Compound  Symmetry  Case  Functional  Remark  Volume [Å³ per atom]  measured
B2Fe5  Cmmm  -  SevenNet-0 (machine-learned potential)  -  9.8  -
Zr2Ti2C3N  R-3m  -  rev-vdW-DF2  -  11.4  -
C5H13N3O3  P-1  -1% biaxial strain parallel to (001)  r2SCAN+rVV10  -  8.5  unstrained C5H13N3O3 (P-1): volume 9.02 Å³/atom (120 K, diffraction)
In2NSn  P6_3/mmc  -  optPBE-vdW  -  21.3  -
GeHf2Si2V  Cmmm  -  DFT-HSE06  -  16.3  -
Sr2MnReO6  Fm-3m  -  MACE-MPA-0 (machine-learned potential)  -  13.5  -
L12 Fe3Ga  -  +1.5% uniaxial strain parallel to [111]  optPBE-vdW  -  12.4  unstrained Fe3Ga (Pm-3m): volume 12.67 Å³/atom (diffraction)
C24H16S2  P2_1/c  -  r2SCAN+D3(BJ)  doubtful: the cell isn't fully relaxed  9.6  volume 10.14 Å³/atom (293 K, diffraction)
Ag2AlBSe4  I-4  -  DFT-HSE06  -  21.9  -
Br2O6Sb4Sr  I4/mmm  +1.5% biaxial strain parallel to (001)  r2SCAN+D3(BJ)  -  17.9  -
AlSr2Zn3  P-6m2  -2% biaxial strain parallel to (11-20)  DFT-PBEsol  -  23.9  -
Sr2RhPt3Si4  P-4m2  -  PET-OMat-S (machine-learned potential)  -  18.4  -
RePd6Au2  C2/m  +0.5% biaxial strain in the (010) plane  DFT-PBEsol  -  15.0  -
Ge2PdPtSi2  R-3m  -  DFT-r2SCAN  -  17.1  -
In4N2AsSb  Pmm2  -  DFT-PBEsol  -  22.3  -
CrIr6Nb  P4/mmm  -  SevenNet-l3i5 (machine-learned potential)  -  14.5  -
Au2CaGeS2Se2  C2  +2.4% biaxial strain parallel to (100)  MACE-MPA-0+D3(BJ) (machine-learned potential)  -  24.6  -
SSe3W2  P3m1  -  r2SCAN+D3(BJ)  -  19.9  -
NiCuAg  Imma  at 4.5 GPa  EAM (force field)  -  13.4  -
AgPbSr  P-62m  -  DFT-r2SCAN  -  28.3  -
NaC9H7O7  P-1  -1% uniaxial strain parallel to [001]  PET-OMAD-S (machine-learned potential)  -  10.2  unstrained NaC9H7O7 (P-1): volume 10.08 Å³/atom (296 K, diffraction)
Sr2SnO4 (distrontium stannate)  I4/mmm  under an applied pressure of 15 GPa  DFT (LDA)  -  13.2  -
Ru5W2  R-3m  +1.2% biaxial strain parallel to (0001)  PET-OMat-S (machine-learned potential)  -  14.8  -
K2CaPbI6  Fm-3m  -  DFT-r2SCAN  -  48.7  -